## CuInS₂:Li ([Li] = 10^18.6 cm⁻³, growth temperature 950 °C, anion share 1, Cu share 1)
VASP (PBEsol) results
log10 of the holes per cm³: 20.70
log10 of the compensating charge per cm³: 18.42
supersaturation: -0.989 eV

## Pt₅Ga in P6₃/mcm, No. 193
DFT-r2SCAN results
volume: 15 Å³/atom

## Li₃VO₄ (lithium orthovanadate) in Pmn2₁, No. 31
DFT-r2SCAN results
density: 2.69 g/cm³
energy above competing phases: -154 meV/atom
cohesive energy: 5.15 eV/atom

## L12 LaPd3 in Pm-3m
BEEF-vdW results
volume: 20 Å³/atom
measured: volume 18.98 Å³/atom (diffraction)